Calculated properties

## chalcopyrite copper gallium diselenide, -0.75% equibiaxial strain in (001)
DFT-LDA results
V/N: 20.8 Å³/atom
measured: unstrained CuGaSe2 (I-42d): volume 21.76 Å³/atom (293 K, diffraction)

## Hf2Se6Ti (Immm)
MACE-MPA-0 (machine-learned potential) results
remark: doubtful: it relaxed to a cell whose proportions differ from the given one's by over 8%
lowest optical-branch frequency at the BZ center (negative for an imaginary mode): 40.02 cm⁻¹